First-principles data

[DFT (r2SCAN)] K2MoO4 in P-1, Sr incorporated on the K sublattice (site 2 of 2), site fraction 1/8: lattice parameter along the a axis = 6.119 angstrom, cell length b = 6.990 angstrom, cell parameter along the c axis = 7.371 angstrom, average distance from the dopant site to its 6 nearest neighbors = 2.574 angstrom, ΔV/V (per-atom volumes) = -0.895 %
[optB88-vdW] LaYC2I2 in Cm, nanosheet, 1-layer (remark: doubtful): work function Φ = 4.68 eV
[HSE06@PBE] 3R-MoSSe in R3m, nanosheet, number of layers: 2: theoretical band gap E_g = 1.42 eV; vs experiment: MoSSe (P3m1): optical gap 1.78 eV (film, 1 layer, 0 K, photoluminescence of the neutral exciton)
[DFT-PBE] (11-20)-oriented Zr2CN surface in R-3m, t_film = 6.5 Å (remark: doubtful: it includes the strain energy of another functional's geometry): specific surface energy = 3.00 J m-2